Simulation summary

Calculations on CsRbV2N4 in F-43m, #216 with mBJ (remark: doubtful) yield a harmonic mean of the directional hole effective masses of 0.363 m_e.
With MS1, we obtain for RuNO2F6 in Cmmm (at 6 GPa) a magnetization M of 0.3 μB/atom.
Calculations on CrB2 in R-3m, #166 (using the MoB2 cell parameters) with LDA (VWN) yield a mean density of states in a window of roughly ±0.2 eV centred on E_F of 0.545 states/eV per atom.
With DFT (PBEsol), we obtain for Sc2AlN3 in P2/m, #10 a polycrystalline shear modulus in the Voigt-Reuss-Hill approximation of 165.2 GPa, a VRH Young's modulus of 396.6 GPa, a Poisson's ratio from the Hill-averaged bulk and shear moduli of 0.200, a v_L (polycrystal) of 10.18 km/s and a transverse elastic wave velocity in the polycrystal of 6.233 km/s.
Calculations on Ca2LaTaO6 in P21/c with DFT (PBEsol) (remark: without LO-TO splitting) yield a highest optical phonon frequency at Γ of 752 cm⁻¹.
With HSE06 hybrid DFT, we obtain for Cr2Co in Fd-3m (-1.5% biaxial strain in the (111) plane, other dimensions held) (remark: without LO-TO splitting) a highest optical phonon frequency at Γ of 328 cm⁻¹.
Calculations on SrAuO2 in C2/m, #12 with r2SCAN meta-GGA yield an a-axis length of 7.103 Å, a lattice parameter b of 9.863 Å, a cell length c of 3.628 Å, a mass density of 8.273 g cm⁻³, a mean distance to the closest neighbouring atom of 2.166 Å and a conventional unit cell angle β of 90.06 deg.
With r2SCAN meta-GGA, we obtain for H4FeO2Br2 in C2/m, #12 a largest on-site spin moment of 3.493 Bohr magnetons.
With DFT (PBEsol), we obtain for PdAuIn2 in Fm-3m, #225 a frequency of the lowest Γ-point optical mode (negative values denote imaginary frequencies) of 74.98 cm⁻¹.
Calculations on Zr2Ti2PbGa in I4mm, #107 with WC (remark: doubtful: it includes the strain energy of another functional's geometry) yield a ΔH_f of -0.3 eV per atom.
Calculations on NbP2 in C2/m, #12 with r2SCAN meta-GGA (remark: without LO-TO splitting) yield a highest optical phonon frequency at Γ of 439 cm⁻¹.
Calculations on BiInSb2S6 in Imm2, #44 with HSE06 hybrid DFT yield a volume of 24 Å³ per atom.
With optB88-vdW, we obtain for La2AuSi3 in P-6m2, #187 a ΔH_f of -0.7 eV per atom.
Calculations on AgGaSe2 in Pmn21, #31 with DFT (PBEsol) yield a frequency of the lowest Γ-point optical mode (negative values denote imaginary frequencies) of 19.42 cm⁻¹, an average lattice thermal conductivity at 300 K of 0.774 W/mK and a direction-averaged lattice contribution to the thermal conductivity at 300 K with every element isotopically pure of 0.777 W/mK. In the lab, AgGaSe2 (I-42d) shows a thermal conductivity of 1.2 W/(m K) (295 K).
Calculations on MnFeNiGa in F-43m, #216 (under 10 GPa pressure) with DFT (PBEsol) (remark: without LO-TO splitting) yield a highest optical phonon frequency at Γ of 284 cm⁻¹.
With DFT-LDA, we obtain for ZrNiZnAl in P-3m1 (on the lattice of ZrNiAuAl) a mean density of states in a window of roughly ±0.2 eV centred on E_F of 0.539 states/eV per atom.
With DFT-LDA, we obtain for TiAuGa in F-43m (remark: without LO-TO splitting) a highest optical phonon frequency at Γ of 239 cm⁻¹.
Calculations on Cr2NiPt5 in I4/mmm with MACE-MPA-0 (machine-learned potential) yield a ΔH_f of -0.2 eV per atom.
With DFT (PBEsol), we obtain for RbLaSnBr6 in P312 (+2% biaxial strain in the (11-20) plane) (remark: without LO-TO splitting) a highest optical phonon frequency at Γ of 166 cm⁻¹.
With BEEF-vdW, we obtain for antiperovskite Cr3PtN (remark: not the ground state; doubtful) a ΔH_f of -0.3 eV per atom.
With r2SCAN meta-GGA, we obtain for Ta4Ti3 in P6/mmm, #191 a volume of 18 Å³ per atom.
With PET-OMat-S (machine-learned potential), we obtain for Ge2BiAsSe5 in Cm, #8 a ΔH_f of -0.2 eV per atom.
With DFT (PBEsol), we obtain for In3NPAs in Cm, #8 a volume of 22 Å³ per atom.
Calculations on Hf4ZrS9Te in P3m1, #156 with optB88-vdW yield a ΔH_f of -1.8 eV per atom.
With r2SCAN meta-GGA, we obtain for CrFeCoSi in F-43m, #216 (remark: doubtful) a frequency of the lowest Γ-point optical mode (negative values denote imaginary frequencies) of 254.9 cm⁻¹.
With r2SCAN meta-GGA, we obtain for B7P2Bi3Sb2 in R3m (at 2.5 GPa) a frequency of the lowest Γ-point optical mode (negative values denote imaginary frequencies) of 42.64 cm⁻¹.
Calculations on Hf2WCu in P4/mmm, #123 with r2SCAN meta-GGA yield a ΔH_f of 0.0 eV per atom.
With HSE06 hybrid DFT, we obtain for IrGaS in Pmn21 a calculated minimum direct band gap of 1.587 eV.
Calculations on IrAl2 in Fm-3m, #225 with r2SCAN meta-GGA yield a mean density of states in a window of roughly ±0.2 eV centred on E_F of 0.398 states/eV per atom, an average Fermi velocity of 8.973 10⁵ m/s, an isotropically averaged Drude plasma energy of 7.450 eV and a direction-averaged ρλ of 8.872 10⁻¹⁶ Ω m².
Calculations on zinc-blende SnC in F-43m with PET-MAD-S 1.6 (machine-learned potential) yield an alloy formation energy referenced to the Fd-3m phases of carbon and tin of 730.4 meV/atom.
With WC, we obtain for LuAgF4 in P4/mmm, #123 a frequency of the lowest Γ-point optical mode (negative values denote imaginary frequencies) of 81.45 cm⁻¹.
With r2SCAN meta-GGA, we obtain for Cr3Al in Fm-3m, #225 (remark: doubtful) a volume of 14 Å³ per atom.